TiB2 (P6/mmm): theory against experiment

### Formation energy
| source | value | notes |
|---|---|---|
| a learned potential, on a structure that the potential relaxed and DFT didn't, by a learned potential, on a structure that it relaxed and DFT didn't | -1.05 eV/atom | calculated |
| measured | -72.7 kcal/mol, or -1.05 eV/atom | formation enthalpy, 298 K, equilibrium N2 pressure |
| measured | -72 kcal/mol, or -1.04 eV/atom | formation enthalpy, 298 K |

### Volume
| source | value | notes |
|---|---|---|
| a learned potential, on a structure that the potential relaxed and DFT didn't, by a learned potential, on a structure that it relaxed and DFT didn't | 8.45 Å³/atom | calculated |
| measured | 8.59 Å³/atom | diffraction |
| measured | 8.55 Å³/atom | diffraction |